DFT results

r²SCAN-L run on tetragonal TiTaC₂ (I4₁/amd), N_C center, 1/16 substitution finished: density of states within about 0.4 eV of the Fermi level = 0.288 states/eV per atom
r²SCAN run on monoclinic Ca₄IrCu (C2/c) finished: density of states within about 0.4 eV of the Fermi level = 0.500 states/eV per atom
LDA run on tetragonal MgHgZn₂Se₄ (I-4) finished: formation energy = -0.7 eV per atom
LDA run on Hf2RhNiCu2Al2 (P-4m2), neutral Hf-on-Ni antisite, 32-atom cell, from the pure elements (remark: doubtful: it includes the strain energy of another functional's geometry) finished: formation energy = 2.8 eV
r²SCAN run on monoclinic CaTl₂I₄ (C2/m) (remark: doubtful: it includes the strain energy of another functional's geometry) finished: formation energy = -1.3 eV per atom
r²SCAN run on 2H-YCuO2 (P63/mmc) finished: formation energy = -2.6 eV per atom
DD-RSH-CAM run on calcium titanate-type MgAl₂O₄, Ag_Al center, 1/12 substitution finished: calculated widest gap near the Fermi level = 4.251 eV, calculated gap between filled and empty levels = 3.659 eV
r²SCAN run on orthorhombic Ca₃FeN₃ (Cmcm) (remark: doubtful: the gap is so narrow that the bands may be crossed or inverted) finished: calculated band gap = 0.1 eV
r²SCAN+rVV10 run on monoclinic NiPSe₃ (C2/m), nanosheet, 2-layer slab (remark: not the ground state) finished: largest spin moment on one atom = 1.366 μB
PBEsol+DMFT run on monoclinic BaV₃O₈ (P2₁/m), Ga_V center (site 3 of 3), 1/12 substitution finished: largest lasting moment of a d shell in the paramagnet = 0.926 μB, largest instantaneous moment of a d shell = 1.609 μB
r²SCAN run on Ti2NbTaCo4Si4 (Pmm2) (remark: doubtful: it includes the strain energy of another functional's geometry) finished: energy of mixing from Ti3TaCo4Si4 and Nb3TaCo4Si4 in the Pmm2 structure = -3.990 meV/atom
r²SCAN+rVV10 run on double perovskite LiLa₂MoO₆ finished: largest spin moment on one atom = 0.543 μB
PBEsol+SOC run on Cu3Au-type Pt₃In finished: calculated band gap = 0.0 eV; vs lab value: band gap 0 eV (Cu3Au type, a metal, no gap)
r²SCAN run on tetragonal MgRh₄Zn₂Ge (P4/mmm), Au_Zn center (site 2 of 2), 1/8 substitution finished: density of states within about 0.4 eV of the Fermi level = 0.366 states/eV per atom
SOGGA run on tetragonal Hf₄C₃N (P4/mmm), (110) surface, film thickness 11.4 Å finished: work function = 3.4 eV
r²SCAN+D3(BJ)-ATM run on scheelite-type ScVO₄, Bi_Sc center, 1/8 substitution finished: calculated widest gap near the Fermi level = 2.215 eV, calculated gap between filled and empty levels = 2.215 eV; vs lab value: undoped ScVO4 (I41/amd): optical gap 3.49 eV (77 K, lowest band of the luminescence excitation spectrum)
MACE-MPA-0 (machine-learned potential) run on tetragonal Ba₈La (I4/mmm) finished: shear modulus (Hill average) = 6.14 GPa, Young's modulus (Hill average) = 15.74 GPa, elastic constant C11 = 21.27 GPa, elastic constant C12 = 4.92 GPa, elastic constant C13 = 9.36 GPa, elastic constant C33 = 18.45 GPa
r²SCAN run on orthorhombic CrRuPt₄ (Amm2) (remark: doubtful) finished: magnetic moment = 0.1 μB per atom
r²SCAN run on orthorhombic Sc₃C (Immm) finished: density of states within about 0.4 eV of the Fermi level = 1.009 states/eV per atom, shear modulus (Hill average) = 50.62 GPa, Young's modulus (Hill average) = 123.9 GPa, Poisson's ratio (Hill average) = 0.224, longitudinal speed of sound in a polycrystal = 6.761 km/s, transverse speed of sound in a polycrystal = 4.034 km/s
PBEsol run on orthorhombic Sr₃InGaSn₂ (Imm2) finished: volume = 31 Å³ per atom
PBEsol run on SrAl2Te4 (Cccm), neutral Al-on-Te antisite (site 2 of 2), 28-atom cell finished: calculated widest gap near the Fermi level = 0.249 eV, calculated gap between filled and empty levels = 0.000 eV
HSE06 run on monoclinic Cd₅ZnS₆ (Pm), neutral V_S center (site 4 of 6), relative to the pure elements, supercell of 24 atoms (remark: doubtful: it includes the strain energy of another functional's geometry) finished: formation energy = 3.1 eV
r²SCAN+SOC run on trigonal Y₃PTe₂ (P-3m1), (10-10) surface, film thickness 3.6 Å finished: surface energy = 1.0 J/m²
PBEsol run on tetragonal HfRh₄NiZn₂ (P4/mmm) finished: density of states within about 0.4 eV of the Fermi level = 0.722 states/eV per atom, spin polarisation near the Fermi level = -26.88 %, largest spin moment on one atom = 0.875 μB